{"formula": "IrGeP", "sg": "Pmn21", "xc": "r2SCAN+rVV10", "mean atomic volume [Å³ per atom]": 15.8}
{"formula": "Bi2PoTe2", "sg": "P-3m1, No. 164", "xc": "r2SCAN+D4", "mean atomic volume [Å³ per atom]": 36.8}
{"formula": "Re2AlSi", "sg": "P2_1, No. 4", "xc": "DFT (r2SCAN)", "mean atomic volume [Å³ per atom]": 14.0}
{"formula": "Hf2NbSb", "sg": "I-4, No. 82", "xc": "DFT (r2SCAN)", "mean atomic volume [Å³ per atom]": 21.2}
{"formula": "defect chalcopyrite HgAl2Se4", "experimental value": "volume = 24.99 Å³/atom (diffraction)", "xc": "r2SCAN+rVV10", "mean atomic volume [Å³ per atom]": 25.5}
{"formula": "TaSe2Br2", "sg": "C2/m, No. 12", "xc": "HSE06+D3", "mean atomic volume [Å³ per atom]": 24.0}
{"formula": "arsenopyrite-type FeAsTe", "xc": "DFT (r2SCAN)", "mean atomic volume [Å³ per atom]": 18.0}
{"formula": "HfBeSi", "sg": "P6_3/mmc, No. 194", "xc": "DFT (PBEsol)", "mean atomic volume [Å³ per atom]": 13.8}
{"formula": "Ag3TeI", "sg": "Pc", "xc": "r2SCAN+rVV10", "mean atomic volume [Å³ per atom]": 26.1}
{"formula": "Tm2GaGe2", "sg": "P4/mbm", "xc": "DFT (r2SCAN)", "mean atomic volume [Å³ per atom]": 20.6}
{"formula": "KW2O6", "sg": "Fm-3m, No. 225", "xc": "DFT (PBEsol)", "mean atomic volume [Å³ per atom]": 12.7}
{"formula": "KCuZnTe2", "sg": "Cm, No. 8", "xc": "r2SCAN+rVV10", "mean atomic volume [Å³ per atom]": 26.6}
{"formula": "InGaO3 II", "experimental value": "volume = 11.42 Å³/atom (diffraction)", "xc": "hybrid DFT (HSE06)", "mean atomic volume [Å³ per atom]": 11.5}
{"formula": "HfNb2BiH", "sg": "Ama2", "xc": "DFT (r2SCAN)", "mean atomic volume [Å³ per atom]": 16.6}
{"formula": "Ca2BiN", "sg": "Cmcm", "xc": "r2SCAN+rVV10", "mean atomic volume [Å³ per atom]": 22.9}
{"formula": "CaZn2Al2", "sg": "I4/mmm, No. 139", "xc": "DFT (r2SCAN)", "mean atomic volume [Å³ per atom]": 19.0}